{"formula": "Sn3Ti5", "sg": "P63/mcm, No. 193", "case": "-1.2% (0001) biaxial strain", "xc": "PET-OMat-S (machine-learned potential)", "volume [Å³ per atom]": 19, "measured": "unstrained Sn3Ti5 (P63/mcm): volume 19.13 Å³/atom (diffraction)"}
{"formula": "C5Si7", "sg": "Cm", "xc": "PBE", "volume [Å³ per atom]": 13}
{"formula": "spinel In2MnO4", "xc": "MACE-MPA-0 (machine-learned potential)", "volume [Å³ per atom]": 14}
{"formula": "Hf3O8Sn", "sg": "P-43m, No. 215", "xc": "PBEsol", "volume [Å³ per atom]": 11}
{"formula": "ordered Hf0.75Zr0.25N", "sg": "Cmmm, No. 65", "case": "+1.5% [001] uniaxial strain", "xc": "PET-OMat-S (machine-learned potential)", "volume [Å³ per atom]": 12}
{"formula": "C2HfTa", "sg": "R-3m, No. 166", "case": "+2.4% [1-100] uniaxial strain", "xc": "PET-OMAD-S (machine-learned potential)", "volume [Å³ per atom]": 12}
{"formula": "MgO4SnZn", "sg": "Imma, No. 74", "case": "+2.4% (001) biaxial strain", "xc": "SevenNet-l3i5 (machine-learned potential)", "volume [Å³ per atom]": 12}
{"formula": "Ge2LaNi2", "sg": "I4/mmm, No. 139", "case": "+1% [001] uniaxial strain", "xc": "r²SCAN", "volume [Å³ per atom]": 17}